Calculated properties

At the HSE06 hybrid DFT level, ordered Sr$_{0.5}$Ca$_{0.5}$NbNO$_2$ in I4mm, No. 107 shows a directionally averaged hole effective mass (harmonic mean) of 0.795 mₑ and a maximum zone-centre phonon frequency ω$_{max}$ of the modelled cell of 963.2 cm^-1.
According to PET-OMat-S (machine-learned potential), ordered Ta$_{0.5}$Nb$_{1.5}$Ru$_3$ in Amm2, No. 38 has a bulk elastic modulus of 218 GPa.
At the HISS level, ordered In$_{0.75}$Al$_{0.25}$N in R3m, No. 160 shows a calculated bandgap energy of 1.93 eV.
According to PET-MAD-S 1.6 (machine-learned potential), GaAl2N3 in Imm2 (at 3 GPa) has an average lattice thermal conductivity at room temperature of 116.3 W/mK and an average κ$_L$ at room temperature (isotopically pure) of 122.6 W/mK.
According to AM05, GaBAs$_2$ in P-4m2, No. 115 (under 9 GPa pressure) has an average volume per atom of 16.5 Å^3/atom.
According to DFT-LDA, CB$_4$Cl$_6$O in R3m, No. 160 has a calculated bandgap energy of 3.77 eV.
According to PET-OMat-S (machine-learned potential), bismuth oxysulphide in P-3m1, No. 164 ((0001) biaxial strain, ε = -1%) (remark: without LO-TO splitting) has a highest optical phonon frequency at Γ of 375 cm^-1.
According to PET-OMAD-S (machine-learned potential), CdZn4Se5 in R3m has a lowest q = 0 optical phonon frequency ν$_{opt}$ (minus sign if imaginary) of 30.95 cm^-1.
At the PBEsol+U level, YCuSe2 in R-3m shows a lowest q = 0 optical phonon frequency ν$_{opt}$ (minus sign if imaginary) of 53.83 cm^-1, an ε$_∞$ (isotropic average) of 6.063, a directionally averaged long-wavelength refractive index of 2.462 and an extraordinary minus ordinary refractive index of 0.100.
According to optB86b-vdW, Nb$_4$InGeN$_2$ in P-6m2, No. 187 has an average volume per atom of 14.8 Å^3/atom.
At the DFT (PBEsol) level, Mg3NiPd2 in P4/mmm shows a density of states N(E) averaged over approximately E$_F$ ± 0.4 eV of 0.349 states/eV per atom and a maximum zone-centre phonon frequency ω$_{max}$ of the modelled cell of 321.8 cm^-1.
According to SCAN+rVV10, Mg$_2$ZnO$_3$ in I4/mmm, No. 139 (under 8 GPa pressure) has a calculated minimum direct band gap of 4.581 eV.
Experimentally, Mn4N (Pm-3m) at ambient pressure has a volume of 11.57 Å³/atom (diffraction). According to MACE-MPA-0 (machine-learned potential), antiperovskite Mn4N in Pm-3m (at 3 GPa) has an average volume per atom of 10.3 Å^3/atom.
At the optB88-vdW level, Ga$_3$AlP$_3$N in Pmm2, No. 25 (remark: doubtful: it includes the strain energy of another functional's geometry) shows an alloy formation enthalpy from the Pmm2 parent compounds Ga$_3$AlN$_4$ and Ga$_3$AlP$_4$ of 103.7 meV/atom.
At the DFT (PBEsol) level, RbNaMgO$_2$ in C2/c, No. 15 ((001) biaxial strain, ε = +1.5%) shows a strain-induced change in total energy of 2.059 meV/atom and a mean biaxial stress (tension positive) of 1.358 GPa.
According to optB86b-vdW, beryllium selenide in P-3m1, No. 164 has a lowest q = 0 optical phonon frequency ν$_{opt}$ (minus sign if imaginary) of 88.92 cm^-1.